Simulation summary

When the (101) surface of SbAsS3 in Pnma (ending in S over S, from the bulk band edges) is calculated with HSE06, the E_vac − E_CBM is 4.31 eV. When the (02-21) surface plane of Sr4RhO6 in R-3c (O termination above O, Sr2O (out of Sr2O2) and O, from the bulk band edges) is calculated with HSE06, the E_vac − E_CBM is 3.41 eV. We ran HSE06 on the (10-11) surface of Li3SrMnN3 in R-3 (ending in Li over N, from the bulk band edges) and found that its E_vac − E_CBM is 0.07 eV. We ran HSE06 on the (001) surface plane of Ba2ZnO2F2 in I4/mmm (F termination above Ba, from the bulk band edges) and found that its E_vac − E_CBM is -0.04 eV. We ran HSE06 on the (101) surface plane of Ti2Pt2AlSb in I-42d (a half-occupied layer of Pt termination above TiSb, from the bulk band edges) and found that its E_vac − E_CBM is 3.28 eV. We ran r2SCAN on the (10-2) surface of TmP5 in P21/m (ending in half a plane of P over TmP2, from the bulk band edges) (remark: 4f levels left out) and found that its E_vac − E_CBM is 4.92 eV. When the (100) surface of orthorhombic LaScO3 in Pnma (ending in 2 O over LaO, from the bulk band edges) is calculated with HSE06, the E_vac − E_CBM is 1.04 eV. We ran HSE06 on the (010) surface of wollastonite (CaSiO3) in P-1 (ending in Si over CaO, from the bulk band edges) and found that its E_vac − E_CBM is -0.02 eV. When the (100) surface plane of mullite-type Al8O5(BO4)(BO3)3 (O (out of 3 O) termination above O (out of AlO5), a half-occupied layer of Al, O, AlO4 (out of AlO5), 2 O (out of 3 O) and B, from the bulk band edges) is calculated with HSE06, the E_vac − E_CBM is 3.51 eV. When the (100) surface plane of GdPtSb in F-43m (GdSb termination above Pt, from the bulk band edges) is calculated with r2SCAN, the E_vac − E_CBM is 3.02 eV. When the (210) surface plane of rock-salt strontium selenide in Fm-3m (a half-occupied layer of SrSe termination above SrSe, from the bulk band edges) is calculated with r2SCAN+rVV10, the E_vac − E_CBM is 2.25 eV. Measurements on SrSe (Fm-3m) find an electron affinity of 1.77 eV (temperature dependence of conductivity and thermionic emission). When the (100) surface plane of OsSbS in P21/c (Sb termination above Os, from the bulk band edges) is calculated with HSE06, the E_vac − E_CBM is 3.29 eV. We ran r2SCAN on the (110) surface plane of cobalt antimony sulfide (CoSbS) in P213 (2 Sb termination above CoSbS, from the bulk band edges) and found that its E_vac − E_CBM is 4.10 eV. When the (001) surface plane of BaRh2Si9 in C2/c (Si termination above 2 Si, from the bulk band edges) is calculated with r2SCAN, the E_vac − E_CBM is 4.23 eV. We ran r2SCAN+rVV10 on the (101) surface plane of BaAg2SiSe4 in I-42m (a half-occupied layer of Ba termination above Se, from the bulk band edges) and found that its E_vac − E_CBM is 2.55 eV. When the (10-1) surface plane of barium acetylide (BaC2) in C2/c (C termination above Ba, from the bulk band edges) is calculated with r2SCAN, the E_vac − E_CBM is 2.34 eV. When the (11-1) surface plane of BaCoN3 in C2/m (N termination above N and N, from the bulk band edges) is calculated with r2SCAN, the E_vac − E_CBM is 2.68 eV. We ran HSE06 on the (110) surface of Zn3Sb4O6F6 in I-43m (ending in F (out of O2F2) over Zn2F2, from the bulk band edges) and found that its E_vac − E_CBM is 3.82 eV. When the (101) surface of AgCuIn2S4 in I-4 (ending in S over In, from the bulk band edges) is calculated with r2SCAN, the E_vac − E_CBM is 5.09 eV. When the (112) surface plane of Ti2Pt2GaBi in I-42d (GaBi termination above Pt, from the bulk band edges) is calculated with r2SCAN, the E_vac − E_CBM is 4.01 eV. When the (001) surface of Sr2TaMoO6 in I4/m (ending in Sr2O2 over TaMoO4, from the bulk band edges) is calculated with HSE06, the E_vac − E_CBM is 0.28 eV. We ran HSE06 on the (100) surface plane of orthorhombic Ru2Ge3 (a half-occupied layer of Ge termination above Ge and Ru, from the bulk band edges) and found that its E_vac − E_CBM is 3.65 eV. When the (110) surface plane of Mg6Bi2PN in Fm-3m (2 Mg termination above Mg2Bi2PN, from the bulk band edges) is calculated with r2SCAN, the E_vac − E_CBM is 2.96 eV. When the (100) surface plane of barium dititanate (BaTi2O5) in C2 (O termination above Ba, from the bulk band edges) is calculated with HSE06, the E_vac − E_CBM is 3.27 eV.